Computed values

r2SCAN meta-GGA predicts that Ni8Pt6Zn in P-1 has a density of states at the Fermi level of 0.89 per eV per atom.
r2SCAN+rVV10 predicts that Ge2InTe3Y6 in No. 12 has a density of states at the Fermi level of 0.32 per eV per atom.
r2SCAN+rVV10 predicts that C16H16N6O8 in No. 5 has an average partial charge on carbon by Bader partitioning of 0.32 e, an average partial charge on hydrogen by Bader partitioning of 0.27 e, an average partial charge on oxygen by Bader partitioning of -0.73 e and an average partial charge on nitrogen by Bader partitioning of -0.61 e.
r2SCAN meta-GGA predicts that Sr3RuO6 in P1 has a Ru 4d electron count per atom (filled states) of 5.4, an occupied Ru 4d band centre relative to EF of -4.88 eV, an O 2p electron count per atom (filled states) of 5.0 and an occupied O 2p band centre relative to EF of -2.52 eV.
r2SCAN+rVV10 predicts that Br4CsSc in No. 15 has a Cs 5p electron count per atom (filled states) of 6.0, an occupied Cs 5p band center relative to the valence band maximum of -6.90 eV, a Sc 3d electron count per atom (filled states) of 1.5, a Br 4p electron count per atom (filled states) of 5.5 and an occupied Br 4p band center relative to the valence band maximum of -1.50 eV.
r2SCAN meta-GGA predicts that Ru3Ti4V in No. 47 has a bulk resistivity times mean free path along the axis where the product is largest of 24.1 ×10⁻¹⁶ Ω m².
r2SCAN+rVV10 shifted to the HSE06 gap gives C2H3CuN4 in No. 14 a n(0) of 1.89, a high-frequency dielectric constant of 3.56, a 589 nm refractive index of 1.93, a zero-frequency electronic birefringence Δn(0) of 0.276, a birefringence at 589 nm of 0.298 and a reciprocal dispersive power of 25.
r2SCAN meta-GGA predicts that MgOSc2Ti in No. 123 has an incompressibility of 96 GPa.
r2SCAN meta-GGA gives Co4La8Mg in No. 12 an average partial charge on lanthanum by Bader partitioning of 0.88 e, an average partial charge on magnesium by Bader partitioning of -0.92 e and an average partial charge on cobalt by Bader partitioning of -1.53 e.
r2SCAN+rVV10 gives C6H8GdNO9S in P-1 an average volume per atom of 10.6 Å^3/atom. When it is measured, the volume is 11.00 Å³/atom (293 K, diffraction).
r2SCAN+rVV10 predicts that C17H13NO4 in No. 4 has an energy above the convex hull of 190 meV per atom, an atomisation energy per atom of 5.31 eV/atom and a density of 1.49 g/cm3.
r2SCAN meta-GGA gives InLa2Rh5Zn2 in No. 127 a Zn 3d electron count per atom (filled states) of 9.9, an occupied Zn 3d band centre relative to EF of -7.29 eV, an In 5s electron count per atom (filled states) of 1.1, an occupied In 5s band centre relative to EF of -5.91 eV, an In 5p electron count per atom (filled states) of 2.1 and an occupied In 5p band centre relative to EF of -2.61 eV.